Ca4Co3Ir3Pb2 [R-3m], +2% biaxial strain in the (0001) plane
functional: r2SCAN
volume: 20 Å3/atom

rock-salt GeS [Fm-3m, cubic]
functional: PBEsol
volume: 19 Å3/atom
expt.: GeS (Pnma): volume 20.48 Å³/atom (diffraction)